Calculated properties

Measurements on FeB (Pnma) find a formation enthalpy of -71.2 kJ/mol (powder, 298 K). Within GGA-PBEsol, beta-FeB (Pnma, no. 62) is found to have a formation energy of -0.12 eV per atom.